Computed values

rhombohedral Ba3 Ni1 O4 (space group R-3c)
functional: HSE06
ΔH_f: -2.28 eV per atom

hexagonal Cu2 La1 Mg1 (space group P63/mmc)
functional: r2SCAN
bulk modulus: 59 GPa

RbBiSe2 (space group R-3m)
functional: r2SCAN+rVV10
V/N: 31.6 Å^3/atom

orthorhombic H2 Na1 Pd3 (space group Cmmm)
functional: r2SCAN
net spin moment: 0.00 Bohr magnetons per atom

RbRh5S8 (space group C2/m)
functional: HSE06
V/N: 18.8 Å^3/atom

triclinic NaC2H3N4·2H2O (space group P-1)
functional: r2SCAN+rVV10
bulk modulus: 24 GPa

C12TeF10 (space group P21), (111) surface
functional: r2SCAN+D4
surface energy per unit area: 0.12 J/m²

monoclinic F5 Li2 V1 (space group C2/c)
functional: G0W0 from HSE06
minimum spin-conserving direct band gap (HSE06+G0W0): 6.51 eV
splitting between majority- and minority-spin conduction band edges in HSE06-based G0W0: 0.00 eV
G0W0 quasiparticle band gap with an HSE06 starting point: 6.48 eV
VBM spin splitting (G0W0, HSE06 starting point): 0.00 eV

rhombohedral O25 P6 Si5 (space group R-3)
functional: HSE06
calculated energy band gap: 7.89 eV

Gd2Mo2O7 (space group Fd-3m)
functional: r2SCAN
bulk modulus: 199 GPa
lab value: bulk modulus = 151.8 GPa (powder, 295 K, synchrotron XRD in a diamond anvil cell)

monoclinic As3 Be2 P1 Sn2 (space group C2)
functional: r2SCAN
ΔH_f: -0.26 eV per atom

Zr2Mn3Ni (space group R-3m)
functional: PBEsol+DMFT at 600 K with a fixed double counting
smaller of the magnetic-ion shares of the valence and conduction band edge states in DMFT, taken as 0 when no gap exists or a wide band sets it: 0.00 %